Calculations on MnP-type chromium(III) phosphide (001) in No. 62 (8.9 Å thick film) with PBE (remark: doubtful) yield an electron work function of 4.88 eV.

With PBEsol, we obtain for trigonal Al2CuNiPt (11-20) in No. 156 (6.1 Å thick film) an electron work function of 4.70 eV.

With LDA, we obtain for a sheet of rhombohedral carbon in No. 166 (4L) (remark: doubtful) an electron work function of 4.65 eV. As measured, C (graphene, P63/mmc) has a work function of 4.6 eV (monolayer).

With r2SCAN, we obtain for the (001) surface of rock-salt ScS in Fm-3m (7.7 Å film) an electron work function of 2.72 eV.

With PBE, we obtain for a (001) film of lead monosulfide (about 15 Å thick, with cadmium in place of the outermost lead) an electron work function of 4.80 eV.

Calculations on Sn_Bi in a sheet of Bi2MnTe4 (doped with 12.5% tin) with r2SCAN (remark: doubtful) yield an electron work function of 5.00 eV.

Calculations on monoclinic Ag3In (100) in No. 12 (15.1 Å thick film) with PBE yield an electron work function of 4.21 eV.

With optB88-vdW, we obtain for the (100) surface of RuB2 in Pmmn (8.6 Å film) an electron work function of 5.25 eV.

With PBEsol, we obtain for a (010) film of calcium diantimonide (about 9 Å thick, with cadmium in place of the outermost calcium) an electron work function of 4.30 eV.

Calculations on a (001) film of NaTl (about 8 Å thick) with PBE+D3 yield an electron work function of 3.00 eV.

With revPBE, we obtain for CsCl-type RuSi (110) in No. 221 (4.1 Å thick film) an electron work function of 4.71 eV.

Calculations on tetragonal LaPd2Sb2 (100) in No. 129 (4.6 Å thick film) with PBEsol yield an electron work function of 4.29 eV.